Sn₄S₃Te in Amm2 ((100)-plane biaxial strain: +0.8%) was studied in GGA-PBEsol, where its volume equals 25.9 Å³/atom. Ti4CrMoFe2 in P4/mmm was studied in MS-B86bl (remark: doubtful: the cells may be in different spin or electronic states, so their differences needn't come from the stated change), where its volume equals 13.8 Å³/atom. Within GGA-PBEsol, In₂AgCuS₃Te in Cm is found to have a volume of 24.2 Å³/atom. Within GGA-PBEsol, MgCa₃ in Cmcm (under uniaxial strain of -0.75% in the [001] direction) is found to have a volume of 36.3 Å³/atom. Within r2SCAN+D4, Kr in Im-3m is found to have a volume of 48.0 Å³/atom. In2GaP2As in Immm (at 5 GPa) was studied in r²SCAN, where its volume equals 19.1 Å³/atom. Within GFN1-xTB (tight binding), Mo₃NbS₃Se₅ in P3m1 (at p = 1 GPa) (remark: doubtful: it relaxed to a cell whose proportions differ from the given one's by over 8%) is found to have a volume of 18.2 Å³/atom. Within rVV10, AlCoIrMn in P4/nmm is found to have a volume of 13.1 Å³/atom. Al₄Co₃Rh in P4/mmm was studied in r²SCAN, where its volume equals 11.8 Å³/atom. Within GGA-PBEsol, Bi₈Te₃ in R3̄m (at p = 8 GPa) is found to have a volume of 29.8 Å³/atom. Within PET-OMat-S (machine-learned potential), Ru₂La₃Ge₃ in C2/m is found to have a volume of 23.7 Å³/atom. Within HISS, ScCr5 in C2/m is found to have a volume of 12.5 Å³/atom. Within HSE, chalcopyrite ZnSnP2 in I-42d (-1% biaxial strain in the (001) plane) is found to have a volume of 22.5 Å³/atom. NiLa in Cmcm ((001)-plane biaxial strain: +1%) was studied in r²SCAN, where its volume equals 22.9 Å³/atom. Within GGA-PBEsol, Al₃PdAg₂ in P3m1 is found to have a volume of 15.8 Å³/atom. PdCo in R3̄m (at p = 6 GPa) was studied in GGA-PBEsol, where its volume equals 12.4 Å³/atom. Within PET-OMat-S (machine-learned potential), PbCuAu₂Se₄ in I4̄2m is found to have a volume of 26.7 Å³/atom. Within CHGNet 0.3.0 (machine-learned potential), Ag₄Au₂PtNi in Pm is found to have a volume of 16.8 Å³/atom. SnGe₂SiO₈ in Cmmm (under uniaxial strain of +0.8% in the [010] direction) was studied in rigid-ion Morse (force field), where its volume equals 9.8 Å³/atom. Within SCAN+rVV10, InPdLa in P6̄m2 is found to have a volume of 25.0 Å³/atom. CS₂ in Cmce (at p = 1.5 GPa) was studied in LDA, where its volume equals 19.7 Å³/atom. Within PET-OMat-S (machine-learned potential), SnMg2F6 in P-62m is found to have a volume of 14.2 Å³/atom. C₁₄H₁₆N₂S₆ in P1̄ (at p = 4 GPa) was studied in PET-OMat-S+D3(BJ) (machine-learned potential), where its volume equals 9.1 Å³/atom. Within GGA-PBEsol, Cs2Rb2KCuP2 in R-3m is found to have a volume of 32.7 Å³/atom. Within GGA-PBEsol, Ag₂PdSe in Cmcm ((001)-plane biaxial strain: -2.25%) is found to have a volume of 17.4 Å³/atom. Within MACE-MPA-0 (machine-learned potential), MnMg₃O₄ in Cmmm (remark: not the ground state) is found to have a volume of 10.3 Å³/atom. SnCdPbS₃ in Imm2 was studied in PET-OMat-S (machine-learned potential), where its volume equals 24.4 Å³/atom. Zn₅Zr₄Hf in P4/mmm was studied in GGA-PBEsol, where its volume equals 17.7 Å³/atom. Within r²SCAN, Ir₇Cu in Fm3̄m ((001)-plane biaxial strain: -2%) is found to have a volume of 13.7 Å³/atom. Within SevenNet-l3i5 (machine-learned potential), SrAsF in Cmcm (remark: doubtful: it relaxed to a cell whose proportions differ from the given one's by over 8%) is found to have a volume of 20.6 Å³/atom. Within r²SCAN, ScNaO₂ in P6₃/mmc is found to have a volume of 11.8 Å³/atom. In the lab, ScNaO2 (R-3m) shows a volume of 11.77 Å³/atom (diffraction). Within rev-vdW-DF2, Li₂Pb₂STeF₂ in P4mm is found to have a volume of 19.9 Å³/atom.